First-principles data

GLLB-SC predicts that Al2AsP in R3m ((0001) in-plane biaxial strain of +1.2%) has a computed electronic band gap of 2.54 eV.
r2SCAN meta-GGA gives CoCu2Ni2 in I4/mmm a magnetic moment of 0.62 Bohr magnetons per atom.
r2SCAN meta-GGA gives HfN (hafnium(III) nitride) in P63/mmc a cell volume per atom of 11.6 Å^3/atom. In experiments on HfN (Fm-3m), the volume is 11.53 Å³/atom (diffraction).
MACE-MPA-0 (machine-learned potential) gives CoNi2Cu in Cmmm an arithmetic mean of the Voigt and Reuss shear moduli of 93.21 GPa, a polycrystalline Young's modulus (Hill) of 240.8 GPa, a Poisson's ratio νH in the Hill approximation of 0.291, a polycrystalline longitudinal sound velocity of 5.956 km/s, a polycrystalline transverse sound velocity of 3.231 km/s and an elastic Debye temperature θD of 480.4 K.
DFT (PBEsol) predicts that YGa2Al3N6 in P3m1 (+3% biaxial strain in the (11-20) plane) has a computed minimum direct energy gap of 1.737 eV.
PW91 predicts that BiFe2SbO6 in Cm (remark: doubtful) has a density of states N(E) averaged over approximately EF ± 0.2 eV of 0.122 states/eV per atom and a spin polarisation in the vicinity of the Fermi level of -12.71 %.
DFT-LDA predicts that BrSbSn in P3m1 (remark: doubtful: it includes the strain energy of another functional's geometry) has a formation enthalpy of -0.21 eV/atom.
DFT (PBEsol) gives CdMg2O4Zn in Pm a cell volume per atom of 12.9 Å^3/atom.
DFT (PBE) gives AlAs2In in F-43m an electron band mass of 0.06 m0.
rev-vdW-DF2 gives Pb2ZrTiO6 in I4mm (-1% biaxial strain in the (100) plane) a computed minimum direct energy gap of 2.422 eV.
DFT (PBE) gives AlGa2P3O12 in C2 (+3% uniaxial strain along [010], other dimensions held) a strain energy per atom of 1.768 meV/atom and a uniaxial stress (tension positive) of 1.808 GPa.
r2SCAN+rVV10 gives SbSI (antimony sulphoiodide) in Pnma (+3% shear deformation between [010] and [100]) (remark: doubtful: differences from other cells or methods may come from unequal k-meshes, smearings or other settings) an electron band mass of 0.33 m0.